PtRuNi2Si2 in P4mm / PET-OMat-S (machine-learned potential) / V/N: 12.6 Å3/atom
BeCd3Te2Se2 in Cmm2 / MACE-MPA-0+D3(BJ) (machine-learned potential) / V/N: 28.0 Å3/atom
Cs4Na2Li2TeSe3 in Fmm2, at 4.5 GPa / WC / V/N: 27.7 Å3/atom
rock-salt YN in Fm-3m, +1.5% uniaxial strain along [001] / TM / V/N: 14.7 Å3/atom; vs experiment: unstrained YN (Fm-3m): volume 14.50 Å³/atom (diffraction)
Li2Hg2PSb in R3m, -1.5% uniaxial strain along [1-100] / r²SCAN / V/N: 21.9 Å3/atom
TlSbF6 in C2/m / PBEsol / V/N: 25.0 Å3/atom
rock-salt ZnSe / mBEEF / V/N: 19.3 Å3/atom; vs experiment: ZnSe (F-43m): volume 22.76 Å³/atom (diffraction)
WC-type MoN / PBEsol / V/N: 9.9 Å3/atom; vs experiment: MoN (P63mc): volume 10.01 Å³/atom (diffraction)
magnesite (MgCO3) in R-3c, at 15 GPa / LDA / V/N: 8.1 Å3/atom; vs experiment: MgCO3 (R-3c) at ambient pressure: volume 9.31 Å³/atom (diffraction)
Zr2VFe3 in R-3m / r²SCAN (remark: doubtful) / V/N: 15.4 Å3/atom
WMo2S5Se in P3m1 / vdW-DF2 / V/N: 20.5 Å3/atom
YHBrI in P6_3mc / vdW-DF / V/N: 26.4 Å3/atom
TaRu5Si4 in P4/mmm, +0.75% biaxial strain in the (110) plane / HSE06 / V/N: 12.9 Å3/atom
Au6Pd in P4/mmm / r²SCAN / V/N: 18.4 Å3/atom
Rh3AsP in I2_12_12_1 / r²SCAN / V/N: 14.6 Å3/atom
ZrSc7Sn4 in I-42m / HSE06 / V/N: 23.7 Å3/atom
TaRhCoCu in F-43m / PBEsol / V/N: 13.1 Å3/atom
IF in Cmcm / PET-MAD-S 1.6+D3(BJ) (machine-learned potential) (remark: doubtful: it relaxed to a cell whose proportions differ from the given one's by over 8%) / V/N: 26.8 Å3/atom
Na2RbPS4 in I-42m / PET-OMat-S (machine-learned potential) / V/N: 26.7 Å3/atom
In2Ga3NAs4 in R3m / PET-MAD-S 1.6 (machine-learned potential) / V/N: 22.3 Å3/atom
Sr2MgLi in P4mm / PBEsol / V/N: 35.5 Å3/atom
Sc2ZrAlC in P4/mmm / r²SCAN+SOC / V/N: 18.2 Å3/atom
Ba2CuNiO4 in C2/m / HSE06 / V/N: 16.0 Å3/atom
TiVCSi in Pmm2 / r²SCAN / V/N: 12.6 Å3/atom